DFT results

YCd₂PO₆ (space group No. 148)
functional: r²SCAN
V/N: 11.2 A^3/atom

MgMo₂Se₄ (space group No. 227)
functional: HSE06
remark: not the ground state
calculated bandgap energy: 1.09 eV

Al₄NP₃ (space group No. 38), -0.75% biaxial strain in the (001) plane
functional: GGA-PBEsol
first-shell N bond distance (max.): 2.102 Å
out-of-plane strain ε_⊥ for the (001) orientation: 0.831 %

CaCdO2 (space group R-3m)
functional: GGA-PBEsol
calculated E_g (direct): 2.474 eV
experimental value: Cd0.5Ca0.5O (alloy, Fm-3m): optical gap 2.83 eV